Simulation summary

Compound  Symmetry  Method  Volume [Å³ per atom]  experiment
KZnSb  P63mc  PBEsol  34  KZnSb (P63/mmc): volume = 31.24 Å³/atom (diffraction)
K3NaCr2O8  P-3m1  MACE-MPA-0 (machine-learned potential)  17  volume = 15.96 Å³/atom (diffraction)
hexagonal B4 Ir6 La1 Lu1  P6/mmm  PET-OMAD-S (machine-learned potential)  13  -
monoclinic Ga3 In1 O6  Cm  PBE  12  -
tetragonal Mn2 Na6 O5  P4_2/mnm  PBE+U  16  -
TaNbO4  P-421m  MACE-MPA-0 (machine-learned potential)  12  -
rhombohedral S8 Sn3 Zr1  R-3m  PBE  24  -
cubic perovskite SrSnO3  -  SCAN  13  SrSnO3 (Pnma): volume = 13.13 Å³/atom (diffraction)